Computed values

Zr2MgAl [No. 65] by GGA-PBEsol => bulk modulus 90 GPa
BaV2PdO8 [No. 147] by vdW-DF2 => bulk modulus 41 GPa
LaHfNi2Ge2 [No. 164] by MACE-MPA-0 (machine-learned potential) => bulk modulus 109 GPa
Cd2Zn3SSe4 [No. 8] by GGA-PBEsol => bulk modulus 61 GPa
spinel ZnSc2O4 by GGA-PBEsol => bulk modulus 162 GPa
TiMo2 [No. 227] by HSE => bulk modulus 219 GPa
Ba2Mg2P2O [No. 139] by MACE-MPA-0 (machine-learned potential) => bulk modulus 48 GPa
Cs2Li4BiSb [No. 25] by MACE-MPA-0 (machine-learned potential) => bulk modulus 17 GPa
FrLuSe2 [No. 194] by GGA-PBEsol => bulk modulus 40 GPa
PdNi2InSb [No. 156] by GGA-PBEsol => bulk modulus 141 GPa
Ga4TeSe3 [Pm] by rVV10 => bulk modulus 29 GPa
IrCu2Al4 [Cmmm] by r²SCAN => bulk modulus 151 GPa
AuInTe2 [No. 121] by PET-MAD-S 1.6+D3(BJ) (machine-learned potential) => bulk modulus 23 GPa
Fr2ZnF4 [No. 139] by HSE => bulk modulus 25 GPa
GaTaO4 [F-43m] by GGA-PBEsol => bulk modulus 94 GPa
MgCuAl [I4mm] by GGA-PBEsol => bulk modulus 77 GPa
Li2TlSbBr6 [No. 148] by PET-OMat-S (machine-learned potential) => bulk modulus 13 GPa
cubic TiS2 [No. 227] by DFT-LDA => bulk modulus 59 GPa; vs experiment: TiS2 (P-3m1): bulk modulus 45.9 GPa (by x-ray diffraction under pressure)
Ti2TaW5 [No. 12] by SevenNet-l3i5 (machine-learned potential) => bulk modulus 217 GPa
TaW5 [No. 65] by HISS => bulk modulus 327 GPa
KY2NbO6 [No. 12] by MACE-MPA-0 (machine-learned potential) => bulk modulus 97 GPa
Cd7S2Te5 [No. 160] by Stillinger-Weber (force field) => bulk modulus 47 GPa
FeCu4In [No. 216] by r²SCAN (remark: not the ground state) => bulk modulus 131 GPa
NaO3At [R3c] by GGA-PBEsol => bulk modulus 56 GPa